formula & symmetry & functional & remark & volume [Å³ per atom] & experiment \\
\hline
orthorhombic SiP & Cmc21 & PBEsol & - & 20.3 & volume 20.64 Å³/atom (293 K, diffraction) \\
CsSbSe$_{2}$ & P2$_{1}$/c, monoclinic & r²SCAN+D3 & - & 35.5 & volume 35.65 Å³/atom (diffraction) \\
C40 TaSi2 & P6422 & PBEsol & - & 14.3 & volume 14.47 Å³/atom (diffraction) \\
Pb$_{7}$Bi$_{4}$Se$_{13}$ & C2/m, monoclinic & PBE+D3 & - & 28.9 & volume 28.43 Å³/atom (100 K, diffraction) \\
EuPd2Si2 & I4/mmm & HSE06 & - & 18.1 & - \\
BaIn2O4 & P21/c & vdW-DF2 & - & 16.2 & volume 14.68 Å³/atom (diffraction) \\
rock salt UN & - & optB88-vdW & - & 14.5 & volume 14.56 Å³/atom (diffraction) \\
Li$_{2}$Mo$_{2}$O$_{5}$(SeO$_{3}$)$_{2}$ & Pmn2$_{1}$, orthorhombic & optB86b-vdW & - & 13.1 & - \\
SrMgSnSe4 & Fdd2 & r2SCAN & - & 29.2 & volume 28.47 Å³/atom (293 K, diffraction) \\
TbScO$_{3}$ & Pnma, orthorhombic & AM05 & - & 12.2 & volume 12.39 Å³/atom (diffraction) \\
beta-Ti$_{3}$Au & Pm$\bar{3}$n, cubic & rVV10 & - & 16.9 & volume 16.54 Å³/atom (diffraction) \\
L12 ZrRh$_{3}$ & - & LDA & - & 14.6 & volume 15.06 Å³/atom (diffraction) \\
Mn$_{15}$Si$_{26}$ & I$\bar{4}$2d, tetragonal & vdW-DF-cx & - & 11.8 & volume 12.18 Å³/atom (diffraction) \\
EuOs4Sb12 & Im-3 & revPBE+D3 & - & 23.5 & - \\
rhombohedral Bi & R$\bar{3}$m, rhombohedral & PBE+D3 & - & 34.6 & volume 35.39 Å³/atom (diffraction) \\
ScCl$_{3}$ & R$\bar{3}$, rhombohedral & B3LYP & it relaxed far from the starting structure & 44.7 & volume 26.11 Å³/atom (293 K, diffraction) \\
Ca$_{4}$GdO(BO$_{3}$)$_{3}$ & Cm, monoclinic & rev-vdW-DF2 & - & 12.5 & volume 12.49 Å³/atom (diffraction) \\
monoclinic CuMnO$_{2}$ & - & vdW-DF2 & - & 12.6 & volume 11.38 Å³/atom (diffraction) \\
Cu$_{2}$SnS$_{3}$ & Cc, monoclinic & r²SCAN+D4 & - & 19.7 & volume 20.11 Å³/atom (diffraction) \\
hexagonal perovskite Ba$_{5}$Nb$_{4}$O$_{15}$ & - & LDA & - & 13.7 & volume 14.28 Å³/atom (298 K, diffraction) \\
pyrite-type MnSe2 & Pa-3 & r²SCANh & - & 22.2 & volume 22.02 Å³/atom (diffraction) \\
1T-ZrS$_{2}$ & P$\bar{3}$m1, trigonal & optB86b-vdW & - & 22.5 & - \\
rock-salt CsH & Fm-3m & revPBE+D3 & - & 32.9 & volume 32.40 Å³/atom (diffraction) \\
brownmillerite Sr$_{2}$Co$_{2}$O$_{5}$ & Ima2, orthorhombic & PBE0 & - & 13.3 & volume 13.36 Å³/atom (diffraction) \\
PtSe$_{2}$ & P$\bar{3}$m1, trigonal & HSE06 & it relaxed far from the starting structure & 25.4 & volume 20.18 Å³/atom (diffraction) \\
K4Si23 & Pm-3n & vdW-DF2 & - & 21.6 & volume 20.24 Å³/atom (diffraction) \\
BaMn$_{2}$As$_{2}$ & I4/mmm, tetragonal & vdW-DF2 & - & 24.6 & - \\
NaNO$_{2}$ & Imm2, orthorhombic & r²SCAN+D4 & - & 12.8 & volume 13.83 Å³/atom (diffraction) \\
tetragonal BaTiO3 & P4mm & optB86b-vdW & - & 12.9 & volume 12.86 Å³/atom (diffraction) \\
L12 NbRh$_{3}$ & - & r2SCAN & - & 14.4 & volume 14.43 Å³/atom (diffraction) \\
Cs2W3O9(TeO3) & P63 & HSEsol & - & 15.8 & volume 16.03 Å³/atom (296 K, diffraction) \\
rock salt YSb & - & PBEsol & - & 28.6 & volume 29.28 Å³/atom (diffraction) \\